Simulation summary

Sr3Hf2SnO9 (P-3m1, no. 164) by PET-OMAD-S (machine-learned potential) → V/N 13.6 A^3/atom
Pb3CdSe4 (C2/m, no. 12), +1.5% biaxial strain in the (100) plane by PBE → V/N 29.1 A^3/atom
Ge3Sn2Te5 (C2/m, no. 12) by PET-MAD-S 1.6 (machine-learned potential) → V/N 29.1 A^3/atom
CoAu2Cu (C2/m, no. 12) by PBEsol → V/N 14.3 A^3/atom
Ge-I, at 1.5 GPa by PET-MAD-S 1.6 (machine-learned potential) → V/N 22.5 A^3/atom; vs lab value: Ge (Fd-3m) at ambient pressure: volume 22.64 Å³/atom (298 K, diffraction)
B2 NiAl (Pm-3m, no. 221) by PBEsol → V/N 11.7 A^3/atom; vs lab value: volume 11.96 Å³/atom (diffraction)
KAs4O6I (P6/mmm, no. 191), +0.5% biaxial strain in the (0001) plane by PBE → V/N 20.1 A^3/atom; vs lab value: unstrained KAs4O6I (P6/mmm): volume 18.45 Å³/atom (diffraction)
AgInPCl (P-6m2, no. 187), at 6 GPa by SevenNet-l3i5 (machine-learned potential) → V/N 23.7 A^3/atom
Mo (Im-3m, no. 229) by rSCAN → V/N 15.6 A^3/atom; vs lab value: volume 15.57 Å³/atom (diffraction)
Ni3CuAl4 (P4/mmm, no. 123) by PBEsol → V/N 12.0 A^3/atom
La2PbTiO6 (R-3, no. 148) by PBE → V/N 15.4 A^3/atom
MoRu (P-6m2, no. 187), +2.4% biaxial strain in the (0001) plane by PBEsol → V/N 14.8 A^3/atom
Ga5As4Sb (R3m) by GFN1-xTB (tight binding) → V/N 25.1 A^3/atom
KLaTi2O6 (Pmm2, no. 25) by PBE → V/N 12.3 A^3/atom
HfFeSe (F-43m, no. 216), +2.4% uniaxial strain along [111] by PET-OMAD-S (machine-learned potential) → V/N 16.0 A^3/atom
VW2Si6 (Fmmm) by SevenNet-l3i5 (machine-learned potential) → V/N 13.4 A^3/atom
Rb2Ca2AsSb (P4mm) by PBEsol → V/N 37.0 A^3/atom
InScN2 (P4/mmm) by PBE → V/N 12.3 A^3/atom
AuSi4 (Ccce) by PET-MAD-S 1.6 (machine-learned potential) → V/N 16.1 A^3/atom
rock-salt HgTe (Fm-3m) by MACE-MPA-0 (machine-learned potential) → V/N 29.5 A^3/atom; vs lab value: HgTe (F-43m): volume 33.70 Å³/atom (diffraction)
HgZnS2 (P3m1, no. 156), +3% biaxial strain in the (11-20) plane by LDA → V/N 22.2 A^3/atom
MgYAuPb (F-43m, no. 216), +1% biaxial strain in the (001) plane by SevenNet-0 (machine-learned potential) → V/N 23.7 A^3/atom
VN (P4/nmm), at 4 GPa by GFN1-xTB (tight binding) (remark: doubtful) → V/N 8.1 A^3/atom; vs lab value: VN (Fm-3m) at ambient pressure: volume 8.77 Å³/atom (diffraction)
cubic AlF3, +1.5% biaxial strain in the (111) plane by MACE-MPA-0 (machine-learned potential) → V/N 12.3 A^3/atom; vs lab value: unstrained AlF3 (R-3c): volume 10.90 Å³/atom (diffraction)
MAX-phase Ta2GaC by AM05 → V/N 14.0 A^3/atom
InGa2P3 (P3m1, no. 156), -1.2% biaxial strain in the (11-20) plane by PBE → V/N 22.3 A^3/atom
Al7N2P3As2 (Cm, no. 8) by GFN1-xTB (tight binding) → V/N 18.4 A^3/atom
ZnV2O6 (C2, no. 5), at 5 GPa by r²SCAN → V/N 10.4 A^3/atom; vs lab value: ZnV2O6 (C2) at ambient pressure: volume 11.07 Å³/atom (diffraction)
IrMn (P4/mmm, no. 123), -2.4% biaxial strain in the (001) plane by PBEsol → V/N 12.3 A^3/atom; vs lab value: unstrained IrMn (P4/mmm): volume 13.53 Å³/atom (diffraction)
RuO4 (C2/c, no. 15) by rev-vdW-DF2 → V/N 15.3 A^3/atom
GaAlAsP (Cm, no. 8) by r²SCAN → V/N 21.6 A^3/atom
InNaO (P4/mmm, no. 123) by LDA → V/N 15.8 A^3/atom